formula, symmetry, case, expt., functional, remark, result
Mg2Zn3As2Te2, P-421m, "neutral Te vacancy, Te-rich", -, r²SCAN+rVV10, -, defect formation energy 3.09 eV
O2Sc2Te, I4/mmm, -, -, r²SCAN+rVV10, -, net moment 0.00 μB per atom
V2O5, Ama2, -, V2O5 (Pmmn): bulk modulus = 50 GPa, DFT (r2SCAN), -, bulk modulus 47 GPa
CeFeGe2, Immm, "neutral iron vacancy, Fe-rich", -, DFT (r2SCAN), -, defect formation energy 0.79 eV
sodium dimolybdate, Cmce, -, -, hybrid DFT (HSE06), -, computed least direct gap 4.58 eV
Rb2Th4SbO4(AsO4)5, C2, -, -, DFT (r2SCAN), -, density 6.07 g/cm³; energy above competing phases 44 meV/atom; cohesive energy 5.48 eV/atom
CHfNTi, R3m, dilute Cu impurity, -, DFT (r2SCAN), -, heat of solution of Cu 2.20 eV; heat of solution of Cu at saturation 2.20 eV; change of volume by one atom of Cu -1.6 Å³; excess of the heat at saturation over that from the element 0.00 eV
lithium molybdate, Pnma, (100) facet, -, r²SCAN+U+rVV10, -, surface energy 0.37 J/m²
AuGa, Pnma, -, volume = 17.14 Å³/atom (diffraction), DFT (r2SCAN), -, volume 17.7 Å³ per atom
MgRh2V, Fm-3m, -, -, DFT (r2SCAN), -, computed band gap 0.00 eV
Nb3Ru4Al8, Fm-3m, -, -, DFT (r2SCAN), -, density 6.65 g/cm³; energy above competing phases 94 meV/atom; cohesive energy 5.45 eV/atom; states at Fermi level 0.44 per eV per atom
Be2InN4P, I-42m, -, -, r²SCAN+rVV10, -, net moment 0.00 μB per atom
HgO48Pb16Zr15, R3, (11-20) facet, -, DFT (r2SCAN), -, surface energy 1.13 J/m²
ZnBe3O4, I-42m, "ion: O, by: vacancy, directions: 1", -, a learned potential (on structures that it relaxed and DFT didn't), -, "migration barrier for O by vacancies along the easiest path, by a learned potential 1.15 eV"
AsF10KNaSb, P1, -, -, hybrid DFT (HSE06), -, computed band gap 4.91 eV
Ni3O8Pt, P4332, -, -, r²SCAN+U, -, shear modulus 67 GPa; Young's modulus 168 GPa
Cu2MgO4, I41/a, -, -, DFT (r2SCAN), -, shear modulus 71 GPa; Young's modulus 183 GPa
NaO3Os, P21/m, (100) facet, -, "PET-MAD, on structures that it relaxed and DFT didn't", "on (100), next to O", "energy of H2's fragments side by side by a learned potential, which relaxed the structures 1.28 eV"
Ge2TeSe, P63mc, -, -, DFT (r2SCAN), -, energy of formation -0.14 eV per atom
CaN3Zr2, Immm, -, -, r²SCAN+rVV10, -, net moment 0.00 μB per atom
N4Sc5Zr5, P-3m1, -, -, DFT-PBEsol, -, density 5.42 g/cm³; energy above competing phases 32 meV/atom; states at Fermi level 0.51 per eV per atom
U4Zr5C9, P-3m1, -, -, DFT (r2SCAN), -, net moment 0.00 μB per atom
NaHgVO4, Imma, compare: mixture, -, LDA against the same mixture relaxed again, -, energy in LDA above the mixture of its competing phases -7 meV per atom
Ca3NiMnO6, R-3c, (11-20) surface, -, r²SCAN+U, -, adsorption energy of CO on a metal or metalloid ion -0.47 eV